Computed values

formula & space group & observed & theory & birefringence magnitude & refractive index n \\
\hline
KSbS$_{2}$ & C2/c, No. 15 & - & r2SCAN, of the electrons alone, at long wavelengths & 0.708 & 2.310 \\
BaNb$_{2}$O$_{3}$N$_{2}$ & C2/m, No. 12 & - & r2SCAN, of the electrons alone, at long wavelengths & 0.512 & 2.712 \\
MoO$_{3}$ & Pm, No. 6 & MoO3 (Pnma): refractive index 2.3 & r2SCAN, of the electrons alone, at long wavelengths & 0.442 & 2.250 \\
Pb$_{3}$(CN$_{2}$)S$_{2}$ & Cmc2$_{1}$, No. 36 & - & r2SCAN, of the electrons alone, at long wavelengths & 0.355 & 2.910 \\
SrSO$_{4}$ & P2$_{1}$/c, No. 14 & SrSO4 (celestine, Pnma): size of the birefringence 0.009 (at 589 nm, gamma minus alpha); SrSO4 (orthorhombic): refractive index 1.622 (single value listed) & r2SCAN, of the electrons alone, at long wavelengths & 0.038 & 1.628 \\
SrB$_{2}$O$_{4}$ & R-3, No. 148 & SrB2O4 (Pbcn): refractive index 1.65 (powder, at 589 nm, middle principal value, grain immersion) & r2SCAN, of the electrons alone, at long wavelengths & 0.112 & 1.574 \\
K2CuAs & Cmcm & - & r2SCAN, of the electrons alone, at long wavelengths & 0.545 & 2.448 \\
Na2GeBr4 & Fmm2 & - & r2SCAN, of the electrons alone, at long wavelengths & 0.076 & 1.942 \\
Ba$_{2}$SrF$_{6}$ & Immm, No. 71 & - & HSE06, of the electrons alone, at long wavelengths & 0.001 & 1.473 \\
TiOF2 & Cc & - & r2SCAN, of the electrons alone & 0.397 & 1.817 \\
Al$_{2}$O$_{2}$(O$_{2}$) & C2/m, No. 12 & - & HSE06, of the electrons alone, at long wavelengths & 0.165 & 1.686 \\
Pd3Sc2Te3 & Imm2 & - & r2SCAN, of the electrons alone, at long wavelengths & 0.111 & 3.864 \\
Ba$_{3}$Zr$_{2}$S$_{7}$ & I4/mmm, No. 139 & - & r2SCAN, of the electrons alone, at long wavelengths & 0.123 & 2.661 \\
NaBeF$_{3}$ & P2$_{1}$2$_{1}$2$_{1}$, No. 19 & - & r2SCAN, of the electrons alone, at long wavelengths & 0.008 & 1.339 \\
Rb$_{2}$SeI$_{2}$Br$_{4}$ & I4/m, No. 87 & - & r2SCAN, of the electrons alone, at long wavelengths & 0.266 & 2.218 \\
1T-Sc$_{2}$CCl$_{2}$ & - & - & r2SCAN, of the electrons alone, at long wavelengths & 0.811 & 2.595 \\
ZnCN$_{2}$ & I-4m2, No. 119 & - & HSE06, of the electrons alone, at long wavelengths & 0.570 & 1.814 \\
Ti$_{2}$O$_{3}$(C$_{4}$O$_{4}$) & Cmmm, No. 65 & - & r2SCAN, of the electrons alone, at long wavelengths & 0.330 & 2.156 \\
aphthitalite (K$_{3}$Na(SO$_{4}$)$_{2}$) & - & size of the birefringence 0.006 (glaserite), refractive index 1.493 (glaserite, at 589 nm, in the basal plane) & r2SCAN, of the electrons alone, at long wavelengths & 0.015 & 1.517 \\
α-B2O3 & P3121 & size of the birefringence 0.033 (hexagonal), refractive index 1.648 (hexagonal, at 589 nm, only one index listed) & HSE06, of the electrons alone, at long wavelengths & 0.008 & 1.600 \\
Ta2O4IBr & Amm2 & - & r2SCAN, of the electrons alone & 0.263 & 2.384 \\
MgNbC$_{2}$O$_{5}$ & C2/m, No. 12 & - & r2SCAN, of the electrons alone, at long wavelengths & 0.207 & 1.886 \\
LiLuTe$_{2}$ & P3m1, No. 156 & - & r2SCAN, of the electrons alone, at long wavelengths & 0.405 & 2.546 \\
LiSbS$_{2}$ & C2/m, No. 12 & - & r2SCAN, of the electrons alone, at long wavelengths & 0.725 & 2.680 \\